Calculated properties

* H6 Ir1 K1 Li2 [P-3m1, #164]: DFT (LDA) (remark: without LO-TO splitting) highest-frequency Γ mode without LO–TO splitting 2097 cm⁻¹
* carbon diselenide [P4_2/mnm, #136], P = 0.5 GPa: rVV10 calculated bandgap 1.73 eV
* Be1 Pb3 S4 [R-3m, #166]: PET-OMAD-S (machine-learned potential) volume per atom 21.7 Å³ per atom
* Co2 Ga1 Mn1 [Pm-3m, #221]: DFT (PBEsol) ΔE_f -0.20 eV atom⁻¹; vs measured: Co2 Ga1 Mn1 (Fm-3m): formation enthalpy = -120 kJ/mol (powder, 298 K, high-temperature direct synthesis calorimetry)
* C2 N1 Y6 [C2/m, #12], (010) plane strained biaxially by +1.5%: SevenNet-l3i5 (machine-learned potential) strain energy per atom 4.220 meV atom⁻¹, mean in-plane stress σ_∥ (positive = tensile) 1.958 GPa
* lithium metagermanate [Imm2, #44]: DFT (r2SCAN) ΔE_f -2.09 eV atom⁻¹
* Hf1 Mn4 W1 [F-43m, #216], +1.5% uniaxial strain parallel to [111]: DFT (PBEsol) strain energy per atom 2.512 meV atom⁻¹, uniaxial stress (tension positive) 4.179 GPa
* Mo1 Ni5 Si6 [P4mm, #99]: WC volume per atom 11.9 Å³ per atom
* Al1 O4 W1 [Cmmm, #65], (001) plane strained biaxially by -0.75%: r2SCAN-L volume per atom 9.9 Å³ per atom; vs measured: unstrained Al1 O4 W1 (C2/m): volume = 9.78 Å³/atom (diffraction)
* Br1 I1 N2 Zr2 [Pmm2, #25]: rev-vdW-DF2 bulk elastic modulus 39 GPa
* gallium phosphide [R-3m, #166]: DFT (PBEsol) lowest zone-centre optic mode frequency (negative when imaginary) 70.73 cm⁻¹
* Au1 Bi2 Cu1 O2 S2 [P-4m2, #115]: r2SCAN+D3(BJ) ΔE_f -0.70 eV atom⁻¹
* ordered HfS1.5Se0.5, freestanding sheet: HSEsol calculated min. direct gap 1.714 eV
* Cs4Pb4I3Cl9 [Pm], +1% biaxial strain in the (100) plane: GLLB-SC calculated bandgap 4.60 eV
* chromium selenide bromide [C2/m, #12], constrained to the CrTeBr lattice: r2SCAN+rVV10 m_e* 0.60 mₑ
* Ge5 Ni4 V2 [Ibam, #72], ε = +2% along [100], all other strain components zero: DFT (r2SCAN) calculated bandgap 0.00 eV
* BeGePSb [Cc]: DFT (LDA) (remark: doubtful: the gap is so narrow that the bands may be inverted) m_e* 0.29 mₑ
* yttrium monocarbide [P-6m2, #187]: hybrid DFT (HSE06) N(E) within ~0.2 eV of E_F 0.527 states/eV per atom, average v_F 5.140 10⁵ m/s, E − E(Cmcm) 465.3 meV atom⁻¹
* Al1 Ga7 Se6 Te2 [P3m1, #156], P = 2 GPa: rev-vdW-DF2 calculated min. direct gap 0.548 eV
* C11b Cr2Al: DFT (PBEsol) N(E) within ~0.2 eV of E_F 0.855 states/eV per atom, average v_F 2.736 10⁵ m/s
* Al1 Fe1 Si1 [I4mm, #107]: DFT (PBEsol) C12 157.1 GPa, C13 120.2 GPa, C33 250.5 GPa, C44 158.6 GPa, highest spin moment of any atom 0.996 μB, magnetocrystalline anisotropy per atom (positive favours an easy axis over an easy plane) -0.046 meV atom⁻¹
* magnetite (iron(II,III) oxide), +2% uniaxial strain parallel to [110]: hybrid DFT (HSE06) net magnetic moment μ 0.57 μB/atom; vs measured: unstrained Fe3O4 (magnetite, Fd-3m): saturation moment per atom = 0.586 μB (0 K)
* ZnGeTe2 [P4/mmm]: PET-OMAD-S (machine-learned potential) volume per atom 24.0 Å³ per atom
* Ca2 Cr1 Rh3 [R-3m, #166]: SevenNet-0 (machine-learned potential) Hill-averaged shear modulus G_H 21.96 GPa, Hill-averaged Young's modulus 61.75 GPa, C11 150.3 GPa, C12 89.25 GPa, C13 88.67 GPa, C33 148.5 GPa